First-principles data

| formula | space group | case | theory | remark | result | observed |
|---|---|---|---|---|---|---|
| Ta₂Pd₅RuSi₄ | I4/mmm, No. 139 | - | HISS | doubtful: the cell and its end members may not have kept one structure | energy of mixing from TaRu3Si2 and TaPd3Si2 in the P4/mmm structure 52.58 meV/atom | - |
| Ir₆Cd₃Al₂Ga | Cmmm, No. 65 | - | GGA-PBEsol | - | longitudinal speed of sound in a polycrystal 4.614 km/s; transverse speed of sound in a polycrystal 2.350 km/s; elastic Debye temperature 318.9 K | - |
| Ag₂CdSnSe₂Te₂ | Fmm2, No. 42 | - | GGA-PBEsol | - | lowest optical phonon at the zone centre (negative if imaginary) 24.88 cm⁻¹ | - |
| Ga₃Al₂Bi₃Sb₂ | C2, No. 5 | - | r²SCAN | - | volume 30.9 Å³/atom | - |
| HfRu₂B₂ | I4/mmm, No. 139 | - | r2SCAN+rVV10 | - | energy of formation -0.49 eV/atom | - |
| HfW₄Se₁₀ | P3̄m1, No. 164 | - | HSE06 | - | computed band gap 0.00 eV | - |
| ordered PbS₀.₂₅Se₀.₂₅Te₀.₅ | R3m, No. 160 | - | rMS-RPBEl | - | hole mass (harmonic mean over directions) 0.827 m_e | - |
| Ba₃Sc₄O₉ | R3̄, No. 148 | - | GGA-PBEsol | doubtful: two programs disagree under PBEsol | mean electron mass 1.64 m_e | - |
| ordered AuIn₀.₅Ga₀.₅SeTe | C2, No. 5 | - | r²SCAN | - | mean electron mass 0.10 m_e | - |
| BeCd₂O₃ | Imm2, No. 44 | - | MACE-MPA-0+D3(BJ) (machine-learned potential) | - | shear modulus (Hill average) 38.37 GPa; Young's modulus (Hill average) 104.3 GPa; Poisson's ratio (Hill average) 0.359; longitudinal speed of sound in a polycrystal 5.291 km/s; transverse speed of sound in a polycrystal 2.479 km/s; elastic Debye temperature 358.1 K | - |
| Co2Fe7 | P-31m | - | PET-OMat-S (machine-learned potential) | - | lowest optical phonon at the zone centre (negative if imaginary) 126.6 cm⁻¹ | - |
| Pt | - | - | GGA-PBEsol | - | elastic constant C44 77.91 GPa; Poisson's ratio (Hill average) 0.395; longitudinal speed of sound in a polycrystal 4.180 km/s; transverse speed of sound in a polycrystal 1.742 km/s; elastic Debye temperature 237.8 K | C44 77 GPa (extrapolated to 0 K), Poisson's ratio 0.38 (fcc), longitudinal speed of sound 3.96 km/s (polycrystal, 293 K), transverse speed of sound 1.67 km/s (polycrystal, 293 K), Debye temperature 240 K (compiled low-temperature limit) |
| ordered In₀.₂₅Ga₀.₂₅Al₀.₅N | I4̄2m, No. 121 | +1.2% biaxial strain in the (001) plane | GW (G₀W₀@r2SCAN) | - | computed band gap 3.27 eV | - |
| WC-type NbN | - | - | AM05 | - | density of states within about 0.4 eV of the Fermi level 0.157 states/eV per atom | - |
| AgSn₂ | Pnnm, No. 58 | - | GGA-PBEsol | - | density of states within about 0.2 eV of the Fermi level 0.394 states/eV per atom; Drude plasma energy (mean over directions) 6.768 eV; resistivity times mean free path, ρλ (mean over directions) 11.79 10⁻¹⁶ Ω m² | - |
| γ-P₃N₅ | Imm2, No. 44 | at 8 GPa | r²SCAN | - | lowest optical phonon at the zone centre (negative if imaginary) 275.6 cm⁻¹; mean lattice thermal conductivity at 300 K 110.1 W/(m K); mean lattice thermal conductivity at 300 K with a single isotope of each element 110.4 W/(m K) | - |
| ordered Ta₀.₅Nb₀.₅MoP₂ | Pmm2, No. 25 | - | r²SCAN | - | electron-phonon coupling constant λ 0.273; electrons' mean free path at 300 K 8.749 nm | - |
| FeTaTe₃ | P2₁/m, No. 11 | - | r2SCAN+D3(BJ) | - | computed band gap 0.00 eV | - |
| Sr2Au2ZnSi5 | Amm2 | - | vdW-DF | doubtful | energy of mixing from SrAuZn3 and SrAuSi3 in the I4mm structure 21.84 meV/atom | - |
| HfCuGa₅ | P4/mmm, No. 123 | - | r2SCAN+rVV10 | - | computed band gap 0.00 eV | - |
| InGaAlBSb₄ | P222, No. 16 | - | PET-MAD-S 1.6 (machine-learned potential) | - | energy of formation 0.02 eV/atom | - |
| TaNi₆Cd | P4/mmm, No. 123 | - | MACE-MPA-0 (machine-learned potential) | - | shear modulus (Hill average) 85.67 GPa; Young's modulus (Hill average) 221.4 GPa; elastic constant C11 250.9 GPa; elastic constant C12 148.1 GPa; elastic constant C13 132.2 GPa; elastic constant C33 272.1 GPa | - |
| YScAl₂N₄ | C2/m, No. 12 | +3% biaxial strain in the (001) plane | PBEsol on HSE06 bands with spin–orbit coupling | doubtful | electron mobility at 300 K (mean over directions) 287.2 cm²/(V s); electron mobility at 300 K (in the strained plane, on average) 341.2 cm²/(V s); electron mobility at 300 K (normal to the strained plane) 179.2 cm²/(V s); hole mobility at 300 K (mean over directions) 182.4 cm²/(V s); hole mobility at 300 K (in the strained plane, on average) 222.3 cm²/(V s); hole mobility at 300 K (normal to the strained plane) 102.7 cm²/(V s) | - |
| RuCu₃ | Pm3̄m, No. 221 | - | SevenNet-0 (machine-learned potential) | without LO-TO splitting | top optical phonon 243 cm-1 | - |
| Zr₂InSn | P4/mmm, No. 123 | - | PET-OMAD-S (machine-learned potential) | - | lowest optical phonon at the zone centre (negative if imaginary) 86.11 cm⁻¹ | - |
| AgCu₈ | I4/mmm, No. 139 | - | HSE06 | - | volume 12.7 Å³/atom | - |
| ordered In₀.₇₅Ga₀.₂₅P | P4̄m2, No. 115 | - | r²SCAN | - | volume 24.3 Å³/atom | - |
| HgZn₂SSe₂ | P3m1, No. 156 | - | HSE06 | - | volume 24.0 Å³/atom | - |
| ordered Sc₂Mo₀.₅W₀.₅N₄ | F222, No. 22 | - | HSE06 | - | energy of mixing from Sc2WN4 and Sc2MoN4 in the Fddd structure 0.160 meV/atom | - |
| RbScO₂ | P6₃/mmc, No. 194 | -1% uniaxial strain along [1-100] | WC | - | computed smallest direct gap 3.827 eV | - |
| Ag2ZnSiSe4 | Pc | - | PET-OMAD-S (machine-learned potential) | - | elastic Debye temperature 203.6 K | - |
| alpha-Bi₂SeO₅ | - | +1.6% uniaxial strain along [001], other dimensions held | HSE06+D3(BJ) | - | computed smallest direct gap 4.200 eV | - |